Zr2Nb4C3N3 in P3m1, -2.4% biaxial strain in the (10-10) plane / SevenNet-0 (machine-learned potential) / atomic volume 11.4 Å³/atom
H4SnN2F2 in C2/m / LDA / atomic volume 8.7 Å³/atom; vs measured: volume = 9.46 Å³/atom (293 K, diffraction)